rock-salt vanadium monoxide (space group Fm-3m) by HSE => average volume per atom 9.8 Å³/atom; vs lab value: volume = 8.74 Å³/atom (diffraction)
NdScO3 (space group Pnma) by r²SCAN => average volume per atom 13.0 Å³/atom; vs lab value: volume = 12.91 Å³/atom (diffraction)